Calculated properties

Q: What does GGA-PBEsol give for Mg4O8TiZr (space group C2/m, monoclinic) (remark: doubtful)?
A: The hole effective mass (harmonic mean over directions) is 1.849 m_e.

Task: estimate the SevenNet-l3i5+D3(BJ) (machine-learned potential) result for Ge5HfN8 (space group I-4) (remark: without LO-TO splitting).
Answer: highest phonon wavenumber at q = 0 (without LO–TO splitting) 856 cm-1

Task: estimate the GGA-PBEsol result for AlCo2Fe (space group Cmmm, orthorhombic) (Cmmm ordered phase, 67% dissimilar pairs).
Answer: volume 11.2 Å³ per atom

Task: estimate the r²SCAN result for InNi2Sb (space group Pmn2_1, orthorhombic) (uniaxial [001] strain of -4.5%).
Answer: density of states N(E) averaged over approximately E_F ± 0.2 eV 0.453 states/eV per atom

Task: estimate the SevenNet-0 (machine-learned potential) result for Nb2SeC (space group Imm2) (remark: doubtful: it relaxed to a cell whose proportions differ from the given one's by over 8%).
Answer: volume 15.2 Å³ per atom

Q: What does DFT-LDA give for Al4TeSe2S (space group P3m1) (-0.75% biaxial strain in the (0001) plane)?
A: The strain energy per atom is 0.972 meV atom⁻¹ and the mean biaxial stress (tension positive) is -0.877 GPa.

Task: estimate the PET-OMat-S (machine-learned potential) result for AlC2Nb (space group P3m1, trigonal) (remark: without LO-TO splitting).
Answer: highest phonon wavenumber at q = 0 (without LO–TO splitting) 653 cm-1

Q: What does DFT-LDA give for HfTi3Si4 (space group Pm)?
A: The density of states N(E) averaged over approximately E_F ± 0.2 eV is 0.309 states/eV per atom.

Q: What does GGA-PBE give for GaIr4Sr2Ti2 (space group C2/m, monoclinic)?
A: The density of states N(E) averaged over approximately E_F ± 0.2 eV is 0.599 states/eV per atom.

Task: estimate the GGA-PBEsol result for In4PSb3 (space group P-43m, cubic).
Answer: B_0 47 GPa

In experiments on GaAs (F-43m), the microindentation hardness is 7.5 GPa, the longitudinal speed of sound is 5.24 km/s, the transverse speed of sound is 3.35 km/s (300 K) and the Debye temperature is 344 K (0 K).
Task: estimate the MACE-MPA-0+D3(BJ) (machine-learned potential) result for gallium arsenide.
Answer: Vickers hardness H_V from an empirical formula 5.544 GPa, polycrystalline longitudinal sound velocity 4.833 km s⁻¹, transverse acoustic velocity v_T in polycrystalline form 2.643 km s⁻¹ and Θ_D (elastic) 309.2 K

Q: What does PET-OMat-S (machine-learned potential) give for a free-standing 2D crystal of GeSe6Sn2?
A: The lowest zone-center optical phonon frequency (negative if imaginary) is 50.39 cm-1.

Q: What does GGA-PBE give for Na3Li2Cl5 (space group C2/m)?
A: The lowest zone-center optical phonon frequency (negative if imaginary) is -55.22 cm-1.

Task: estimate the GFN1-xTB (tight binding) result for Ag5Cl3I2 (space group Immm, orthorhombic).
Answer: volume 24.6 Å³ per atom

Task: estimate the r²SCAN result for Lu2Ge2O5 (space group P-3m1) (at 6 GPa).
Answer: volume 13.2 Å³ per atom

Task: estimate the PBEsol+D3 result for a free-standing 2D crystal of GaInSe2 (lattice parameters set to InGaS2 values).
Answer: hole effective mass (harmonic mean over directions) 0.267 m_e

Task: estimate the HSE06@PBE result for lanthanum tantalate (space group P-4m2, tetragonal) (at p = 4.5 GPa).
Answer: theoretical energy gap 3.87 eV

Q: What does PW91 give for Hf2O8TiW (space group Pm, monoclinic) ((001)-plane biaxial strain: -0.8%)?
A: The density of states N(E) averaged over approximately E_F ± 0.4 eV is 0.346 states/eV per atom, the spin polarization near the Fermi level is 23.08 % and the maximum site-projected spin moment is 0.267 μB.

Q: What does GGA-PBEsol give for CoNi6Pt (space group Pmm2, orthorhombic)?
A: The enthalpy of formation is 0.00 eV atom⁻¹.

Q: What does DFT-LDA give for H4NaRb3 (space group Pmmm, orthorhombic) (uniaxial [010] strain of -0.5%)?
A: The theoretical min. direct gap is 1.794 eV.

In the lab, BaSrTi2O6 (alloy, Pm-3m) shows a smallest direct gap of 3.96 eV (film, optical transmittance).
Task: estimate the DFT-LDA result for BST50 (space group P4/mmm, tetragonal) ((001)-plane biaxial strain: -0.75%).
Answer: theoretical min. direct gap 1.840 eV

Task: estimate the rVV10 result for WRe3O12 (space group Pmm2) (-0.8% uniaxial strain along [100]).
Answer: volume 12.6 Å³ per atom

Q: What does GLLB-SC give for a free-standing 2D crystal of MoSe4W (isotropic in-plane strain of +3%)?
A: The theoretical energy gap is 1.56 eV.

Q: What does GLLB-SC give for tantala (space group Cmmm, orthorhombic) ((100)-plane biaxial strain: -2%) (remark: doubtful)?
A: The electron band mass is 0.52 m_e.

Q: What does GGA-PBEsol give for Pb4Se5Sn (space group I4/mmm, tetragonal) ((001)-plane biaxial strain: -3%)?
A: The a-axis lattice constant is 4.164 Å, the length of lattice vector c is 30.52 Å, the volumetric mass density is 8.425 g/cc, the nearest-neighbor distance averaged over all atoms is 2.945 Å, the shortest Pb nearest-neighbour distance is 2.945 Å and the maximum distance from Pb to its first-shell neighbors is 3.102 Å.

Q: What does r²SCAN give for a free-standing 2D crystal of In2SeTe (isotropic in-plane strain of +2.25%)?
A: The theoretical min. direct gap is 1.430 eV.

Q: What does GGA-PBEsol give for ThCr2Si2-type As2BaPd2 ((001)-plane biaxial strain: +1.2%)?
A: The density of states N(E) averaged over approximately E_F ± 0.2 eV is 0.433 states/eV per atom, the strain energy per atom is 2.316 meV atom⁻¹ and the mean biaxial stress (tension positive) is 1.501 GPa.

Q: What does GW (G₀W₀@PBE) give for lanthanum yttrium oxide (space group P3m1, trigonal) (uniaxial [0001] strain of +1.5%)?
A: The theoretical min. direct gap is 6.186 eV.

Task: estimate the GGA-PBE result for CoCuFe5Pt (space group P4/mmm, tetragonal).
Answer: magnetic moment 1.86 μB/atom

Task: estimate the r²SCAN result for AlAs3Ga6Sb4 (space group R3m, rhombohedral) (remark: doubtful: it includes the strain energy of another functional's geometry).
Answer: enthalpy of formation -0.29 eV atom⁻¹

Task: estimate the vdW-DF-cx result for NbS4W (space group P-6m2, hexagonal) (remark: doubtful: it includes the strain energy of another functional's geometry).
Answer: enthalpy of formation -1.15 eV atom⁻¹

Task: estimate the GGA-PBEsol result for Rb2Se3 (space group Cmc2_1, orthorhombic) (uniaxial [010] strain of -1.5%).
Answer: electron band mass 0.49 m_e